First-principles data

Compound & Symmetry & Case & observed & Method & Remark & Result \\
\hline
monoclinic Ga3Pd7 & C2/m, #12 & ε_biax = -2% in the (001) plane & Ga3Pd7 (C2/m): a = 13.595, b = 4.055, c = 5.443 Å (powder XRD, on the paper's own axes) & r2SCAN & - & lattice constant a 13.35 Å; lattice constant b 3.986 Å; lattice constant c 5.599 Å; density 10.97 g/cm³; mean distance to the nearest neighbour 2.508 Å; shortest distance from Ga to its first shell of neighbours 2.485 Å \\
orthorhombic NiCo2RuSi8 & Pmmm, #47 & - & - & PET-OMat-S (machine-learned potential) & - & bulk modulus 155 GPa \\
triclinic V2SrP4O14 & P-1, #2 & +1.5% uniaxial deformation along [010] & - & PBEsol+U & - & magnetic moment 0.19 μB per atom \\
rock-salt InSe & Fm-3m, #225 & - & - & PBE+D3(BJ) & - & density of states within about 0.2 eV of the Fermi level 0.491 states/eV per atom; mean Fermi velocity 8.534 10⁵ m/s; energy relative to the P63/mmc structure 22.25 meV/atom \\
hexagonal FeScGe & P-62m, #189 & ISPIN = 1 & - & PBE & - & calculated band gap 0.00 eV \\
rhombohedral HfAl2BaO6 & R32, #155 & - & - & vdW-DF-C09 & - & calculated smallest direct gap 3.236 eV \\
CuPt-ordered AlGaAs2 & R3m, #160 & +1.5% uniaxial deformation along [1-100] & - & GFN1-xTB (tight binding) & - & lowest optical phonon at the zone centre (negative if imaginary) 43.00 cm⁻¹ \\
zinc-blende ZnS & - & ε_biax = +0.8% in the (001) plane & - & PET-OMAD-S (machine-learned potential) & - & energy relative to the unstrained cell 0.670 meV/atom; mean in-plane stress, positive in tension 0.699 GPa \\
trigonal VTaC & P3m1, #156 & - & - & PBEsol & - & density of states within about 0.2 eV of the Fermi level 0.391 states/eV per atom; mean Fermi velocity 2.572 10⁵ m/s \\
hexagonal TaVC2 & P-6m2, #187 & - & - & MACE-MPA-0 (machine-learned potential) & - & volume 10.0 Å³ per atom \\
tetragonal PbZrBa2O6 & I4/m, #87 & - & - & rev-vdW-DF2 & - & electron effective mass 0.36 electron masses \\
tetragonal Ag4OI2 & I4/mmm, #139 & - & - & SevenNet-l3i5 (machine-learned potential) & - & bulk modulus 45 GPa \\
hexagonal AlI3O9 & P6_3, #173 & at the lattice parameters of GaI3O9 & - & PBE & - & mean distance to the nearest neighbour 1.841 Å; mean distance from the Al site to its 6 nearest neighbours 1.939 Å \\
rhombohedral In2TeSe & R3m, #160 & - & - & PBE+D3(BJ) & - & bulk modulus 25 GPa \\
CdHgS2 & P-4m2 & -0.75% biaxial strain in the (001) plane & - & PBEsol & without LO-TO splitting & highest zone-center phonon 282 cm⁻¹ \\
monoclinic VHfSe4 & Pc, #7 & - & - & MACE-MPA-0 (machine-learned potential) & - & bulk modulus 43 GPa \\